| formula | symmetry | case | experiment | functional | remark | result |
|---|---|---|---|---|---|---|
| LaCoPO | #129 | - | saturation moment per atom = 0.0825 μB (tetragonal ZrCuSiAs type (1111), powder, 2 K, SQUID magnetometry) | PBEsol | - | total magnetic moment per atom 0.1 μB/atom |
| ordered ScAs0.5Sb0.5 | #123 | (110) surface plane, film 11.2 angstroms in thickness | - | HSE06 | doubtful | CBM depth below vacuum 4.2 eV |
| CsAgBr2 | #129 | (001) surface plane, film 10.1 angstroms in thickness | - | LDA | doubtful: it includes the strain energy of another functional's geometry | surface energy σ 0.1 J/m² |
| Pb3Sn3S2Se4 | P-3m1 | - | - | HISS | doubtful: the gap is so narrow that the bands may be inverted | average electron effective mass 0.12 m₀ |
| Ga2Al4P3As3 | P3m1 | Ge substituting for Ga (site 1 of 2), 1 in 8 | - | HSE12s | doubtful | calculated width of the largest electronic gap close to EF 0.840 eV; net spin magnetization integrated over the cell 0.500 μB; largest local magnetic moment (spin contribution) 0.080 μB |
| ordered In0.8Al0.2P0.8Sb0.2 | #119 | (100) surface plane, film 8.4 angstroms in thickness | - | PBEsol | - | surface energy σ 0.6 J/m² |
| La2PbO5 | #55 | - | - | SCAN+rVV10 | - | calculated Eg 1.2 eV |
| Mn2Ni5Ge | #55 | zinc-on-nickel substitution (Zn_Ni) (site 3 of 3), substitution level 1/20 | - | PBEsol | - | average DOS within approximately ±0.4 eV of the Fermi level 0.639 states/eV per atom; electron spin polarization in an energy window around EF -23.33 %; net spin magnetization integrated over the cell 37.16 μB; largest local magnetic moment (spin contribution) 3.308 μB |
| Nb3MoRu2 | - | (010) film, about 13 Å thick ({110} on the underlying cubic axes), with Ni for the outermost Ru | - | PBEsol | - | mean nearest-neighbour (NN) spacing 2.634 Å; thickness excluding van der Waals radii 11.01 Å; substituent–host nearest-neighbor distance in the film 2.518 Å |
| Ru2SbAsS2 | #4 | - | - | r2SCAN | - | ΔEf -0.6 eV/atom |
| SnGe | R3m | neutral Sn vacancy (site 4 of 7), 42-atom cell | - | r2SCAN | - | mean radial displacement of the defect's first coordination shell (positive outward) -0.542 Å; maximum displacement of a host atom from its unrelaxed position 0.616 Å |
| HfGeTe | - | (100)-oriented film, ca. 10 Å thick, outermost germanium exchanged for silicon | - | HSE06 | - | average DOS within approximately ±0.2 eV of the Fermi level 0.233 states/eV per atom |
| ordered Ba0.5Sr0.5Ga3Al0.75In0.25 | #107 | - | - | PET-OMat-S (machine-learned potential) | - | polycrystalline shear modulus in the Voigt-Reuss-Hill approximation 23.81 GPa; E_Hill 61.02 GPa; ω_max(Γ) of the simulation cell 292.4 1/cm; formation energy referenced to the P4mm phases of BaSrGa6Al2 and BaSrGa6In2 -0.753 meV atom⁻¹; Poisson's ratio νH in the Hill approximation 0.281; longitudinal sound speed in the polycrystalline material 3.838 km s⁻¹ |
| CdIn2S2Se2 | #5 | lead-on-indium substitution (Pb_In) (site 1 of 2), substitution level 1/10 | undoped CdIn2S2Se2 (phase not stated): band gap = 1.95 eV (298 K) | PBEsol | doubtful | calculated width of the largest electronic gap close to EF 0.478 eV |
| Ca3Hf2TaN6 | #12 | (100) surface plane, film 6.9 angstroms in thickness | - | r2SCAN | - | work function φ 1.6 eV |
| BeCd4SSe4 | #160 | neutral selenium vacancy (V_Se) (site 3 of 4), 40 atoms per supercell, pure elements as reference | - | PBEsol | - | E_f 2.5 eV |